Formula & Symmetry & measured & Functional & Mean atomic volume [Å3/atom] \\
\hline
CdS & R3m & CdS (F-43m): volume 24.81 Å³/atom (diffraction) & SevenNet-0+D3(BJ) (machine-learned potential) & 25.3 \\
Zn$_3$InSnSe$_2$ & R-3m & - & r2SCAN meta-GGA & 20.5 \\